DFT results

With HSE06 hybrid DFT, we obtain for orthorhombic KGaO₂ (potassium metagallate) (space group Pna2₁, orthorhombic) (in the unit cell of KAlO₂) a lowest optical phonon at the zone centre (negative if imaginary) of 58.15 cm⁻¹. Calculations on NaHgSbTe4 (space group I-4) with HSE12s (remark: doubtful) yield an electron effective mass of 1.80 m_e. With rev-vdW-DF2+U, we obtain for triclinic CuV₂O₆ (copper(II) metavanadate) (space group P1̄, triclinic) a magnetic moment of 0.11 μB/atom. Calculations on cubic CaIr₄Y (space group F4̄3m, cubic) (under biaxial strain of +3% in the (001) plane, other dimensions fixed) with HISS (remark: doubtful: this method may have relaxed the cell to another structure than the given one) yield a density of states within about 0.2 eV of the Fermi level of 0.570 states/eV per atom, an energy relative to the unstrained cell of 36.62 meV/atom and a mean in-plane stress, positive in tension of 10.65 GPa. With HISS, we obtain for cubic CoGaGe (space group F4̄3m, cubic) (remark: without LO-TO splitting) a highest zone-center phonon of 242 cm-1. Calculations on BTaO4 (space group F-43m) with r2SCAN meta-GGA yield a density of 3.876 g/cm³, a mean distance to the nearest neighbour of 1.520 Å, a lattice constant a of 7.596 Å and a mean distance from the Ta site to its 4 nearest neighbours of 1.831 Å. Measurements on BTaO4 (behierite, I41/amd) find a density of 7.86 g/cm³. With DFT-LDA, we obtain for pyrite-type silicon diphosphide a volume of 15.1 Å³/atom. Experimentally, it has a volume of 15.36 Å³/atom (diffraction). Calculations on tetragonal Al₂InSb₄Sc (space group I4̄, tetragonal) (in the unit cell of InGaAl₂Sb₄) with LAK yield a calculated band gap of 1.24 eV. Calculations on rhombohedral ordered Ga₀.₈Al₀.₂P (space group R3m, rhombohedral) with DFT-LDA (remark: doubtful: it includes the strain energy of another functional's geometry) yield a formation energy of -0.45 eV/atom. Calculations on SnGe3S2Se2 (space group R3m) (at 6 GPa) with PET-OMAD-S (machine-learned potential) yield a lowest optical phonon at the zone centre (negative if imaginary) of 60.28 cm⁻¹. With vdW-DF-C09, we obtain for rhombohedral InLaNi₂ (space group R3̄m, rhombohedral) a density of states within about 0.2 eV of the Fermi level of 0.702 states/eV per atom and a mean Fermi velocity of 4.084 10⁵ m/s. With PET-OMat-S (machine-learned potential), we obtain for orthorhombic CaLaZn₄ (space group Imm2, orthorhombic) (remark: without LO-TO splitting) a highest zone-center phonon of 175 cm-1. With MACE-MPA-0 (machine-learned potential), we obtain for tetragonal ILaO₄Y₂ (space group P4/mmm, tetragonal) (remark: without LO-TO splitting) a highest zone-center phonon of 518 cm-1. Calculations on monoclinic Mg₂N₂Zn (space group C2/m, monoclinic) with HSE06 hybrid DFT yield an electron effective mass of 0.22 m_e. Calculations on tetragonal ordered Cd₀.₅Hg₀.₅S (space group I4̄2d, tetragonal) (under biaxial strain of +1% in the (100) plane) with DFT (PBEsol) yield an energy relative to the unstrained cell of 0.697 meV/atom and a mean in-plane stress, positive in tension of 0.444 GPa. Calculations on rhombohedral Co₃GaSc₂ (space group R3̄m, rhombohedral) with optB88-vdW (remark: doubtful: it includes the strain energy of another functional's geometry) yield a formation energy of -0.46 eV/atom. With r2SCAN meta-GGA, we obtain for hexagonal AgYZn₄ (space group P6/mmm, hexagonal) a density of 7.214 g/cm³, a mean distance to the nearest neighbour of 2.652 Å, a lattice constant a of 4.305 Å, a lattice constant c of 6.573 Å and a mean distance from the Ag site to its 14 nearest neighbours of 2.915 Å. Calculations on NaLiHfF6 (space group P312) with PET-MAD-S 1.6 (machine-learned potential) yield a lowest optical phonon at the zone centre (negative if imaginary) of 109.7 cm⁻¹. Calculations on tetragonal CoSn₂ (cobalt distannide) (space group I4/mcm, tetragonal) (+3% [110] uniaxial strain, lateral dimensions fixed) with HSE06 hybrid DFT (remark: without LO-TO splitting) yield a highest zone-center phonon of 224 cm-1. With DFT (PBEsol), we obtain for trigonal Ba₅O₁₅V₄ (space group P3̄m1, trigonal) a lowest optical phonon at the zone centre (negative if imaginary) of -305.2 cm⁻¹, a mean electronic relative permittivity of 6.352 and a long-wavelength refractive index (mean over directions) of 2.520. Calculations on rhombohedral LaLiTe₂ (space group R3̄m, rhombohedral) with r2SCAN meta-GGA yield a hole mass (harmonic mean over directions) of 0.697 m_e. Calculations on CaCl2-type ruthenium oxide with r2SCAN meta-GGA yield a formation energy of -1.18 eV/atom. Measurements on RuO2 (tetragonal, P42/mnm) find a formation enthalpy of -305 kJ/mol (298 K). With HSEsol, we obtain for orthorhombic BaO₃Ta (space group Cmmm, orthorhombic) (in the unit cell of SrTaO₃) a calculated band gap of 0.00 eV. Calculations on rhombohedral Pb₃S₂Se₃Sn₂ (space group R3m, rhombohedral) (under biaxial strain of -0.5% in the (112̄0) plane) with DFT (PBEsol) yield an energy relative to the unstrained cell of 0.445 meV/atom and a mean in-plane stress, positive in tension of -0.540 GPa.